With HSE06 hybrid DFT, we obtain for CoBaS₂O₈ (R3̄) a calculated max. energy gap near E_F of 5.012 eV, a calculated ε(lowest unoccupied) − ε(highest occupied) of 5.012 eV and a largest local magnetic moment (spin contribution) of 2.739 Bohr magnetons.
Calculations on SnHf₂GeO₈ (Pm) with HSE12s yield a calculated max. energy gap near E_F of 4.571 eV and a calculated ε(lowest unoccupied) − ε(highest occupied) of 4.571 eV.
Calculations on a neutral Ca-on-Ru antisite in CaLa2RuO6 (P21/c) (40-atom cell) with HSE12s (remark: doubtful) yield a calculated max. energy gap near E_F of 1.616 eV.
With r2SCAN meta-GGA, we obtain for La₂Cs₂SSe₃ (P3m1) a calculated max. energy gap near E_F of 2.603 eV and a calculated ε(lowest unoccupied) − ε(highest occupied) of 2.603 eV.
Calculations on wurtz-stannite Cu₂MgSiS₄ with DD-r2SCANH yield a calculated max. energy gap near E_F of 3.443 eV and a calculated ε(lowest unoccupied) − ε(highest occupied) of 3.443 eV. Experiment gives it an optical gap of 3.2 eV (at an unstated temperature, by diffuse reflectance).
Calculations on a neutral Se-on-Sn antisite defect (SeSn) (site 3 of 3) in Sn₃ZrS₅Se₃ (P3m1) (supercell of 36 atoms) with DD-r2SCANH yield a calculated max. energy gap near E_F of 1.817 eV and a calculated ε(lowest unoccupied) − ε(highest occupied) of 1.817 eV.
Calculations on a neutral vacant Be site (VBe) in Be₂MgP₂ (P3̄m1) (supercell of 45 atoms) with HSE06 hybrid DFT yield a calculated max. energy gap near E_F of 1.112 eV and a calculated ε(lowest unoccupied) − ε(highest occupied) of 0.000 eV.
With HISS, we obtain for Nb₃TaO₁₀ (P1) a calculated max. energy gap near E_F of 4.527 eV and a calculated ε(lowest unoccupied) − ε(highest occupied) of 4.527 eV.
Calculations on Rh substituting for Te (RhTe) in InSiTe₃ (P3̄1m) (sublattice concentration 1/18) with DD-r2SCANH yield a calculated max. energy gap near E_F of 0.547 eV, a calculated ε(lowest unoccupied) − ε(highest occupied) of 0.547 eV, a net spin magnetic moment per cell of 1 Bohr magnetons and a largest local magnetic moment (spin contribution) of 0.596 Bohr magnetons.
Calculations on a neutral Te-on-Hg antisite defect (TeHg) (site 2 of 2) in Hg₃MgTe₄ (Pmn2₁) (supercell of 32 atoms) with r2SCAN meta-GGA yield a calculated max. energy gap near E_F of 0.451 eV and a calculated ε(lowest unoccupied) − ε(highest occupied) of 0.451 eV.
With r2SCAN meta-GGA, we obtain for Ge substituting for As (site 1 of 5) in InAl3As4 (P-4m2) (12.5% Ge) (remark: doubtful) a calculated max. energy gap near E_F of 0.251 eV.
With PBEsol+D3(BJ), we obtain for a neutral vacant Sn site (VSn) (site 4 of 5) in Sn₅Mg₃O₈ (Pm) (supercell of 32 atoms) a calculated max. energy gap near E_F of 1.287 eV and a calculated ε(lowest unoccupied) − ε(highest occupied) of 0.000 eV.
With HSE06 hybrid DFT, we obtain for a neutral Hg-on-Pb antisite defect (HgPb) in Zn₂HgPbTe₄ (Pmm2) (supercell of 32 atoms) a calculated max. energy gap near E_F of 1.194 eV and a calculated ε(lowest unoccupied) − ε(highest occupied) of 1.194 eV.
Calculations on a neutral Mg-on-Mn antisite defect (MgMn) in MnMgLi₂F₆ (R3) (supercell of 40 atoms) with GGA-PBEsol yield a calculated max. energy gap near E_F of 2.928 eV and a calculated ε(lowest unoccupied) − ε(highest occupied) of 2.928 eV.
With HSE06 hybrid DFT, we obtain for Al substituting for Zn (site 2 of 4) in Zn4SeTe3 (P3m1) (25% Al) a calculated max. energy gap near E_F of 0.454 eV and a calculated ε(lowest unoccupied) − ε(highest occupied) of 0.000 eV.
Calculations on Fe substituting for Al (FeAl) in 2H-cuprous aluminate (sublattice concentration 1/8) with HSE06 hybrid DFT (remark: doubtful) yield a calculated max. energy gap near E_F of 1.282 eV.